compound & space group & system & method & result & expt. \\
\hline
monoclinic GaAl$_2$P$_3$ & Cc & - & HSE06 & a 6.696 Å; length of lattice vector b 11.60 Å; c-axis lattice parameter 6.697 Å; crystallographic density D$_x$ 2.933 g/cc; nearest-neighbor distance averaged over all atoms 2.367 Å; angle between the a and c axes of the conventional cell 109.5 deg & - \\
tetragonal ordered Mo$_{0.5}$W$_{0.5}$O$_3$ & P4mm & ε$_{biax}$ = -3% in the (001) plane & r2SCAN & a 5.138 Å; crystallographic density D$_x$ 5.617 g/cc; nearest-neighbor distance averaged over all atoms 1.788 Å; longest Mo bond length in the first coordination shell 1.860 Å & - \\
monoclinic Li$_3$AsSSe$_3$ & Cm & Cm-ordered, unlike-pair fraction 50% & r2SCAN & a 8.295 Å; length of lattice vector b 8.298 Å; c-axis lattice parameter 6.694 Å; crystallographic density D$_x$ 3.307 g/cc; nearest-neighbor distance averaged over all atoms 2.336 Å & - \\
Au2AlGaS4 & I222 & - & r2SCAN+D3(BJ) & a 6.016 Å; length of lattice vector b 6.404 Å; c-axis lattice parameter 8.861 Å; crystallographic density D$_x$ 6.020 g/cc; nearest-neighbor distance averaged over all atoms 2.295 Å & - \\
triclinic NaSbV$_4$O$_{12}$ & P$\bar{1}$ & ε$_{biax}$ = +2% in the (001) plane & PBEsol & a 5.487 Å; length of lattice vector b 7.302 Å; c-axis lattice parameter 7.175 Å; crystallographic density D$_x$ 3.405 g/cc; nearest-neighbor distance averaged over all atoms 1.774 Å; shortest center-to-vertex distance in the Sb coordination polyhedron 2.210 Å & - \\
tetragonal MnPdN$_2$ & I$\bar{4}$2d & - & r2SCAN & a 4.579 Å; c-axis lattice parameter 8.467 Å; crystallographic density D$_x$ 7.086 g/cc; nearest-neighbor distance averaged over all atoms 1.861 Å & - \\
2H-SnS2 & P-3m1 & - & r2SCAN+D3(BJ) & a 3.658 Å; c-axis lattice parameter 5.942 Å; crystallographic density D$_x$ 4.409 g/cc; nearest-neighbor distance averaged over all atoms 2.569 Å & a = 3.639, c = 5.884 Å (CdI2 type), density 4.5 g/cm³ (288 to 298 K) \\
tetragonal Cd$_6$LaSc & P4/mmm & - & r2SCAN & a 5.024 Å; c-axis lattice parameter 7.284 Å; crystallographic density D$_x$ 7.752 g/cc; nearest-neighbor distance averaged over all atoms 3.059 Å; shortest center-to-vertex distance in the La coordination polyhedron 3.198 Å; longest La bond length in the first coordination shell 3.642 Å & - \\
monoclinic C$_6$H$_6$S$_6$ & P2$_1$/c & pressurized to 4.5 GPa & HSE06+D3 & a 7.621 Å; length of lattice vector b 5.739 Å; c-axis lattice parameter 9.457 Å; crystallographic density D$_x$ 2.216 g/cc; nearest-neighbor distance averaged over all atoms 1.306 Å; shortest center-to-vertex distance in the C coordination polyhedron 1.081 Å & C6H6S6 (P21/c): a = 8.111, b = 6.146, c = 10.242 Å (293 K, X-ray diffraction, on the paper's own axes) \\
tetragonal Sr$_2$OTe & P4/nmm & pressurized to 6 GPa & HSE06 & a 4.637 Å; c-axis lattice parameter 9.157 Å; crystallographic density D$_x$ 5.377 g/cc; nearest-neighbor distance averaged over all atoms 2.583 Å; shortest center-to-vertex distance in the Sr coordination polyhedron 2.309 Å; longest Sr bond length in the first coordination shell 2.448 Å & - \\
tetragonal FeCo$_3$Al$_2$ & P4/mmm & uniaxial strain ε = -0.5% along [001] & PBEsol & a 2.829 Å; c-axis lattice parameter 8.396 Å; crystallographic density D$_x$ 7.083 g/cc; nearest-neighbor distance averaged over all atoms 2.429 Å; shortest center-to-vertex distance in the Al coordination polyhedron 2.449 Å; longest Al bond length in the first coordination shell 2.467 Å & - \\
rhombohedral FeCo$_2$Ni$_2$ & R3m & ε$_{biax}$ = +1.5% in the (0001) plane & PBEsol & a 2.487 Å; c-axis lattice parameter 30.13 Å; crystallographic density D$_x$ 8.986 g/cc; nearest-neighbor distance averaged over all atoms 2.461 Å; shortest center-to-vertex distance in the Fe coordination polyhedron 2.477 Å; longest Fe bond length in the first coordination shell 2.497 Å & - \\